We ran MS-PBEl on B<sub>4</sub>CrMn (space group P6/mmm) and found that its magnetic moment per atom is 0.69 Bohr magnetons per atom.
We ran HSE06+D3(BJ) on Bi<sub>2</sub>Cu<sub>2</sub>O<sub>4</sub>Se<sub>2</sub>Zr (space group I4/mmm) and found that its calculated lowest direct bandgap is 1.623 eV.
When HfTi4Se5Te5 (space group P3m1) is calculated with r2SCAN+rVV10, the volume per atom is 25.5 Å^3/atom.
We ran LDA on In6NPAs4 (space group Pm) and found that its volume per atom is 24.7 Å^3/atom.
We ran PBEsol on InO<sub>2</sub>Sb (space group R-3m) and found that its bulk modulus K is 124 GPa.
We ran r2SCAN on Au<sub>4</sub>In<sub>4</sub>Se<sub>7</sub>Te (space group Pm) (remark: doubtful: it includes the strain energy of another functional's geometry) and found that its formation enthalpy is -0.45 eV atom⁻¹.
When CrIrPd<sub>6</sub> (space group P4/mmm) is calculated with PBEsol (remark: doubtful), the volume per atom is 14.3 Å^3/atom.
When Co<sub>2</sub>In<sub>3</sub> (space group P-3m1) is calculated with r2SCAN (remark: doubtful), the shear modulus (VRH average) is 54.79 GPa, the E<sub>VRH</sub> is 138.1 GPa, the second-order elastic constant C<sub>11</sub> is 162.2 GPa, the second-order elastic constant C<sub>12</sub> is 68.32 GPa, the second-order elastic constant C<sub>13</sub> is 46.79 GPa and the second-order elastic constant C<sub>33</sub> is 216.5 GPa.
We ran r2SCAN on Pb<sub>5</sub>S<sub>2</sub>SeTe<sub>2</sub> (space group I4mm) (at 2 GPa) and found that its cell length a is 4.371 Å, its unit cell dimension c is 31.15 Å, its D<sub>calc</sub> is 8.006 g cm⁻³ and its mean NN distance is 2.941 Å.
When TiRuO3 (space group R3c) is calculated with HSE06, the calculated VBM–CBM gap is 1.40 eV.
We ran TASK on CdIn2SiO6 (space group R3) (R3 order with 62% unlike pairs) and found that its calculated VBM–CBM gap is 2.90 eV.
When HgPbTe<sub>2</sub> (space group P4/mmm) is calculated with WC (remark: doubtful: it includes the strain energy of another functional's geometry), the formation enthalpy is 0.00 eV atom⁻¹.
When CuO (space group P4<sub>2</sub>/mmc) (+2.25% biaxial strain in the (110) plane) is calculated with PBEsol, the volume per atom is 10.8 Å^3/atom. As measured, unstrained CuO (C2/c) has a volume of 10.13 Å³/atom (diffraction).
We ran r2SCAN on Nb<sub>2</sub>O<sub>6</sub>SnSr (space group R3m) (at 4 GPa) and found that its near-Fermi-level density of states (DOS, window half-width ≈ 0.2 eV) is 0.144 states/eV per atom.
When Zr2FeCo2 (space group Immm) is calculated with SevenNet-l3i5 (machine-learned potential), the shear modulus (VRH average) is 20.62 GPa, the E<sub>VRH</sub> is 59.04 GPa, the Poisson's ratio ν<sub>H</sub> in the Hill approximation is 0.431, the longitudinal sound velocity v<sub>l</sub> (polycrystalline) is 4.762 km/s, the v<sub>t</sub> (polycrystal) is 1.653 km/s and the Debye temperature derived from elastic moduli is 223.6 K.
We ran PBEsol on B<sub>2</sub>S<sub>4</sub>Sr (space group R-3) (+3% biaxial strain in the (0001) plane, other dimensions held) and found that its directionally averaged hole effective mass (harmonic mean) is 1.649 m₀, its strain energy is 11.06 meV per atom and its avg. in-plane stress (+ = tension) is 2.841 GPa.